Calculated properties

In experiments on unstrained AlN (P63mc), the volume is 10.43 Å³/atom (diffraction). When AlN (+2% uniaxial strain along [0001]) is calculated with PET-MAD-S 1.6 (machine-learned potential), the volume is 11 Å³ per atom.

When an ultrathin sheet of Bi2Te2S (+1.2% uniaxial strain along a shortest lattice vector) is calculated with GGA-PBE, the electron affinity is 4.6 eV.